First-principles data

With HSE, we obtain for HgZn₂S₂Te (P3m1) a calculated min. direct gap of 0.792 eV.

With GGA-PBEsol, we obtain for low cristobalite (silica) a hole conductivity effective mass (directional harmonic mean) of 1.773 m₀, a shear modulus (VRH average) of 39.76 GPa, a Young's modulus (Voigt–Reuss–Hill average) of 61.27 GPa, a C11 of 52.31 GPa and a C12 of 2.99 GPa. Experimentally, SiO2 (P41212) has a shear modulus of 39.1 GPa (single crystal, Brillouin scattering), a Young's modulus of 65 GPa (low cristobalite, 296 K), a C11 of 59.4 GPa (single crystal, Brillouin scattering) and a C12 of 3.8 GPa (Brillouin scattering).